r2SCAN0 run on defect chalcopyrite mercury indium selenide, geometry: r2SCAN-rVV10 finished: calculated least direct gap = 2.28 eV [experiment: band gap 1.45 eV]
HISS run on CaFe2O4-type strontium indate, single point on the r2SCAN geometry finished: calculated least direct gap = 4.46 eV [experiment: band gap 3.6 eV (tunnel structure)]
r2SCANh run on Tl4Nb2S11 (P-1, No. 2) finished: calculated least direct gap = 2.02 eV
MS2 run on ErCl3 (erbium chloride) (C2/m, No. 12) (remark: 4f levels left out) finished: calculated least direct gap = 5.54 eV
r²SCAN run on Tl2Hg3S4 (C2/c) finished: calculated least direct gap = 2.14 eV
HSE06+D3 run on orthorhombic barium orthosilicate (Pnma, No. 62) finished: calculated least direct gap = 6.55 eV
HSEsol run on 6H-Ba3ZnSb2O9 finished: calculated least direct gap = 4.41 eV
QSGW run on HgIn2Te4 (I-42m, No. 121), geometry: r2SCAN-rVV10 finished: calculated least direct gap = 1.56 eV [experiment: band gap 0.9 eV (defect stannite, single crystal, 300 K, direct, E perpendicular to c, electroreflectance)]
r2SCAN+D4 run on 1:2 ordered perovskite barium magnesium niobate finished: calculated least direct gap = 3.51 eV
r2SCAN+D4 run on Ag2GeS3 (Cmc2_1, No. 36) finished: calculated least direct gap = 1.17 eV [experiment: smallest direct gap 2.13 eV (powder, UV-vis diffuse reflectance)]
DD-RSH-CAM with spin-orbit coupling run on vacancy-ordered double perovskite Cs2TeBr6 (Fm-3m), on the r2SCAN+rVV10 structure finished: calculated least direct gap = 3.59 eV
r2SCANh run on CsBiGeS4 (P2_1/c, No. 14), geometry: r2SCAN-rVV10 finished: calculated least direct gap = 2.80 eV